Calculations on BiZn2O2(PO4) (Pnma) with r2SCAN yield a density of 6.31 g/cm^3, an energy relative to competing phases of 11 meV atom⁻¹ and an atomisation energy per atom of 4.46 eV/atom.

Calculations on FeNiGe (Pnma, No. 62) with r2SCAN yield an atomic volume of 12.4 Å^3/atom.

With r²SCAN+rVV10, we obtain for KAl(CO<sub>3</sub>)<sub>2</sub> (R-3c, No. 167) an atomic volume of 11.2 Å^3/atom.

Calculations on GdMg<sub>3</sub> (Pm-3m, No. 221) with PBE yield a formation energy per atom of -0.08 eV/atom.

With an optimally tuned hybrid (PBE-based), we obtain for glaserite-type K<sub>3</sub>YV<sub>2</sub>O<sub>8</sub> a SR exact-exchange weight from optimal tuning of 23.2 % and a second central moment of the Wannier function used in the tuning procedure of 1.05 Å².

Calculations on Li<sub>2</sub>CuO<sub>2</sub> (P2<sub>1</sub>/c, No. 14) with r²SCAN+rVV10 yield a largest atom-resolved magnetic moment of 0.62 μ_B, a μ<sub>0M</sub> of 0.00 T and a FM stabilisation energy against the most favourable competing order of -5 meV per magnetic atom. Experimentally, Li2CuO2 (Immm) has an ordered moment of 0.92 μB (for Cu, very low temperature) and a saturation moment per atom of 0.198 μB (single crystal, in a saturating field, 1.45 K, pulsed-field magnetization to 60 T).

With r2SCAN, we obtain for CsGaO<sub>2</sub> (Fd-3m, No. 227) a formation energy per atom of -1.96 eV/atom.

With r2SCAN, we obtain for CrO<sub>2</sub>(OH) (P1, No. 1) a largest atom-resolved magnetic moment of 1.57 μ_B, a μ<sub>0M</sub> of 0.00 T and a FM stabilisation energy against the most favourable competing order of -4 meV per magnetic atom.

With r2SCAN, we obtain for CuMn<sub>2</sub>F<sub>6</sub> (P2<sub>1</sub>/c, No. 14) an atomic volume of 12.3 Å^3/atom.

Calculations on Ca(OH)2·H2O (Cm) with r²SCAN+rVV10 yield an atomic volume of 9.1 Å^3/atom.

With HSE06, we obtain for KMnCrTe<sub>2</sub> (P4<sub>2</sub>/mmc, No. 131) a calculated min. direct gap of 1.61 eV.

Calculations on La<sub>2</sub>Os<sub>2</sub>Be<sub>5</sub>I (P-3m1, No. 164) with r²SCAN+rVV10 yield a density of 7.68 g/cm^3, an energy relative to competing phases of 119 meV atom⁻¹, an atomisation energy per atom of 5.03 eV/atom and a D(E<sub>F</sub>) of 0.37 per eV per atom.

With r²SCAN with independent particles and HSE06's gap, at long wavelengths, we obtain for BaTa2O6 (P-31m) (gap: HSE06, wavelength: 589, thickness: 500) an independent-particle refractive index in the long-wavelength limit of 1.91 and a long-wavelength birefringence in the independent-particle approximation of 0.061.

With HSE06+D3, we obtain for RaCdSiTe<sub>4</sub> (P2, No. 3) a formation energy per atom of -0.65 eV/atom.

Calculations on MgSe (P4<sub>2</sub>/mnm, No. 136) with r2SCAN yield an electronic contribution to the dielectric constant from r2SCAN of 4.08. In experiments on MgSe (rock-salt, Fm-3m), the electronic permittivity is 5.95.

Calculations on Li<sub>3</sub>AsSe<sub>4</sub> (I-42m, No. 121) with HSE06 yield a magnetic moment of 0.00 μB per atom.

With r2SCAN, we obtain for Mn<sub>3</sub>Ir<sub>8</sub>Al<sub>5</sub> (Pm-3m, No. 221) a magnetic moment of 0.00 μB per atom.

Calculations on BaBe<sub>2</sub>V<sub>2</sub>O<sub>8</sub> (P-3, No. 147) with HSE06 yield a calculated min. direct gap of 5.20 eV.

Calculations on Cs<sub>3</sub>Ru<sub>4</sub>P<sub>4</sub> (P4mm, No. 99) (spin-paired calculation) with r²SCAN+rVV10 yield a formation energy per atom of -0.62 eV/atom.

With PBE, we obtain for Cs<sub>2</sub>KAs (P6<sub>3</sub>/mmc, No. 194) a density of 2.62 g/cm^3, an atomisation energy per atom of 1.57 eV/atom and a D(E<sub>F</sub>) of 0.27 per eV per atom.

With r2SCAN, we obtain for Eu6In2HCl (Fm-3m) a largest atom-resolved magnetic moment of 6.76 μ_B, a μ<sub>0M</sub> of 0.00 T, a Fermi-level spin polarization magnitude of 0.0 % and a FM stabilisation energy against the most favourable competing order of -25 meV per magnetic atom.

With the learned potential PET-MAD, at its own relaxed structure and not DFT's, we obtain for HfPtAu (Pnma, No. 62) a MLIP-relaxed volume of 17.78 Å^3/atom, an E<sub>f</sub> (MLIP energies, MLIP-relaxed geometries) of -0.921 eV/atom and a ΔE<sub>MLIP</sub> vs. competing phases (all phases MLIP-relaxed) of 15 meV atom⁻¹.

With r2SCAN, we obtain for Fe<sub>2</sub>O<sub>3</sub> (P-31c, No. 163) a calculated min. direct gap of 1.37 eV. Measurements on Fe2O3 (corundum, R-3c) find a smallest direct gap of 2.58 eV (photoelectrochemical spectral response).

With HSE06, we obtain for Tl<sub>4</sub>CaO<sub>3</sub> (R3m, No. 160) a calculated min. direct gap of 2.10 eV.